Computed values

formula & space group & functional & remark & result & experiment \\
\hline
CdI2-type titanium dichloride & - & vdW-DF2 & it relaxed far from the starting structure & lattice constant a 3.707 Å; lattice constant c 5.973 Å & a = 3.56 Å (CdI2 type) \\
chalcopyrite lithium gallium telluride & - & rev-vdW-DF2 & - & lattice constant a 6.355 Å; lattice constant c 11.900 Å & a = 6.338, c = 11.701 Å (chalcopyrite, 300 K, powder XRD) \\
C15 ScIr2 & - & HSE06 & - & lattice constant a 7.343 Å & a = 7.348 Å (C15) \\
A15 Nb3Au & - & SCAN & - & lattice constant a 5.193 Å & a = 5.21 Å (A15) \\
α-ZrPt & - & optB88-vdW & - & lattice constant a 3.463 Å; lattice constant b 10.409 Å; lattice constant c 4.292 Å & - \\
cobalt ferrite & Imma, orthorhombic & PBE0 & - & lattice constant a 5.934 Å; lattice constant b 5.891 Å; lattice constant c 8.400 Å & - \\
MoPt2-type VPt2 & Immm & r2SCAN & - & lattice constant a 2.730 Å; lattice constant b 3.823 Å; lattice constant c 8.363 Å & a = 2.724, b = 8.302 Å (X-ray powder diffraction, on the paper's own axes) \\
Cs2KMnF6 & Fm-3m & BEEF-vdW & - & lattice constant a 9.339 Å & a = 9.067 Å (single crystal, single-crystal X-ray diffraction) \\
hexagonal Laves phase LaOs2 & - & MS2 & - & lattice constant a 5.311 Å; lattice constant c 9.162 Å & a = 5.419, c = 9.083 Å (MgZn2 type (C14)) \\
tetragonal CsPb2Br5 & I4/mcm & HSE06+D3 & - & lattice constant a 8.381 Å; lattice constant c 14.850 Å & a = 8.48, c = 15.25 Å (body-centered tetragonal, 300 K) \\
cubic perovskite barium iridate & - & HSE06 & - & lattice constant a 4.012 Å & a = 4.101 Å (diffraction) \\
osmium(VIII) oxide & C2/c, monoclinic & rev-vdW-DF2 & - & lattice constant a 9.408 Å; lattice constant b 4.485 Å; lattice constant c 8.581 Å; cell angle β 116.53 degrees & - \\